Calculated properties

[r²SCAN] HfWN (P3m1), (11-20) surface, 4.7 Å film: mean distance to the nearest neighbour = 2.074 Å, distance between the film's outermost nuclei = 3.198 Å, shortest distance between two atoms = 2.035 Å
[HSE06] monoclinic FeBi2F8 (C2/m, monoclinic): computed gap between filled and empty levels = 2.905 eV, largest spin moment on one atom = 3.569 μB
[PBEsol] lithium niobate-type MgTiO3, Sr_Ti, 1 of 8 replaced: net spin moment of the cell = 2 μB, largest spin moment on one atom = 0.394 μB
[HSE06] orthorhombic CaGeO3 perovskite, Zn_Ca, 1 of 8 replaced: computed widest gap near the Fermi level = 3.936 eV, computed gap between filled and empty levels = 3.936 eV
[r²SCAN] orthorhombic PbO2 (Pnnm, orthorhombic): energy of formation = -1.0 eV/atom; vs observed: PbO2 (plattnerite, P42/mnm): formation enthalpy -277.4 kJ/mol (298.15 K)
[PET-OMAD-S (machine-learned potential)] Sr2Pd2Ga (Fdd2): volume = 23 Å³/atom
[PBEsol] hexagonal SrLaPt2P2 (P63/mmc, hexagonal), V_La^0, 36-atom supercell, referenced to the pure elements: defect formation energy = 5.3 eV
[r²SCAN] tetragonal ScRh2Si (100) (I4/mmm, tetragonal), 6.2 Å thin film: work function = 4.1 eV
[PET-OMat-S (machine-learned potential)] hexagonal Ni2PTe2 (P63/mmc, hexagonal), Pt_Ni, 1 of 12 replaced (remark: doubtful: it includes the strain energy of another functional's geometry): substitution energy = 0.0 eV
[PBEsol] Al5AsTeSe3 (Imm2): mean distance from Te to its 6 nearest neighbours = 2.813 Å
[HSE06] MgHfBi (P4/nmm): density of states within about 0.2 eV of the Fermi level = 0.234 states/eV per atom
[DD-r2SCANH] GaAlAsSb (P-4m2), neutral As-on-Ga antisite, 32-atom cell: computed gap between filled and empty levels = 0.187 eV
[PBEsol] tetragonal Ba4AgIn (P4/mmm, tetragonal), Cd_Ag, 1 of 4 replaced: substitution energy = -0.3 eV
[PBEsol+DMFT] cubic Ba2HfMoO6 (Fm-3m, cubic), K_Ba, 1 of 8 replaced: largest lasting moment of a d shell in the paramagnet = 1.360 μB, largest instantaneous moment of a d shell = 1.954 μB
[PBEsol] chalcopyrite AgGaS2 (I-42d), Zr substituting for Ga, 25% Zr (remark: doubtful: the moment doesn't fit the electron count, so bands are partly filled on this k-mesh): computed widest gap near the Fermi level = 1.144 eV, computed gap between filled and empty levels = 0.000 eV; vs observed: undoped AgGaS2 (I-42d): band gap 2.7 eV (77 K, photoluminescence excitation)
[rVV10] trigonal Ca2PbI6 (P-31m, trigonal), V_I^0, 27-atom supercell, referenced to the pure elements: defect formation energy = 3.4 eV
[WC] hexagonal BaHfAu2Ga2 (11-20) (P-6m2, hexagonal), 4.4 Å thin film: density of states within about 0.2 eV of the Fermi level = 0.786 states/eV per atom
[LDA] tetragonal RbK2H2F (110) (I4/mmm, tetragonal), 11.2 Å thin film (remark: doubtful: it includes the strain energy of another functional's geometry): surface energy = 0.2 J/m2
[PBEsol] trigonal GaAl2N2P (P3m1, trigonal), P_i^0, supercell of 24 atoms: density of states within about 0.4 eV of the Fermi level = 0.101 states/eV per atom
[BEEF-vdW] triclinic SrAu10Zn2 (P-1, triclinic), Zn_i^0, 26-atom supercell, referenced to the pure elements (remark: doubtful: it includes the strain energy of another functional's geometry): defect formation energy = 1.6 eV
[HSEsol] AgCuAl2Te4 (I-42m): computed band gap = 1.4 eV
[r²SCAN] Nb2VAu2 (I4/mmm), (001) surface, 22.8 Å film: work function = 4.8 eV
[rev-vdW-DF2] monoclinic Bi2Te2S (C2/m, monoclinic): bulk modulus = 32 GPa
[HSE06] tetragonal KCo2Se2 (I4/mmm, tetragonal) (remark: doubtful: it relaxed to a cell whose proportions differ from the given one's by over 8%): net moment = 1.0 μB/atom